Calculated properties

According to hybrid DFT (HSE06), intermetallic Y$_{3}$Pd$_{2}$Ga (P4/mmm) has a volume of 22 Å³ per atom.
At the DFT (r2SCAN) level, intermetallic Ta$_{5}$Nb$_{4}$Ru (P4/mmm) shows a volume of 17 Å³ per atom.
At the DFT-PBEsol level, intermetallic Y$_{3}$ScPd$_{8}$Cu$_{4}$ (Immm) shows a volume of 16 Å³ per atom.
At the MACE-MPA-0 (machine-learned potential) level, ordered Cd$_{0.25}$Zn$_{0.375}$Hg$_{0.375}$S$_{0.75}$Se$_{0.25}$ (P1) shows a volume of 25 Å³ per atom.
At the PET-OMAD-S (machine-learned potential) level, CuLiHPS$_{4}$ (P1) shows a volume of 17 Å³ per atom.
According to DFT (r2SCAN), ordered Hf$_{0.5}$Ti$_{0.5}$N (P6$_{3}$/mmc) has a volume of 11 Å³ per atom.
According to hybrid DFT (HSE06), Ca$_{2}$WO$_{5}$ (calcium tungsten oxide) (C2) has a volume of 15 Å³ per atom.
At the MACE-MPA-0 (machine-learned potential) level, intermetallic Co$_{3}$Ir$_{3}$Cu$_{2}$Al$_{6}$ (Pm) shows a volume of 14 Å³ per atom.
At the N12 level, intermetallic Ca$_{2}$Ta$_{2}$NiPd$_{11}$ (I4/mmm) shows a volume of 16 Å³ per atom.
At the DFT-PBEsol level, ordered Rb$_{0.5}$K$_{0.5}$PtO$_{2}$ (Amm2) shows a volume of 21 Å³ per atom.
At the DFT (r2SCAN) level, intermetallic Zr$_{3}$Co$_{2}$Ag (P4/mmm) shows a volume of 17 Å³ per atom.
At the DFT (r2SCAN) level, Hg$_{4}$CdZn$_{2}$STe$_{6}$ (Cm) shows a volume of 32 Å³ per atom.
According to DFT (r2SCAN), intermetallic TiNbCo$_{2}$Cu (Pmc2$_{1}$) has a volume of 13 Å³ per atom.
At the DFT (r2SCAN) level, orthorhombic CrGdO$_{3}$ (remark: not the ground state) shows a volume of 11 Å³ per atom. Experimentally, CrGdO3 (Pnma) has a volume of 11.13 Å³/atom (diffraction).
At the vdW-DF-C09 level, ordered Sn$_{0.5}$Si$_{0.5}$BiTe$_{3}$ (P31m) shows a volume of 34 Å³ per atom.
According to r2SCAN+D3(BJ)-ATM, intermetallic MgY$_{2}$Sc (P4mm) has a volume of 28 Å³ per atom.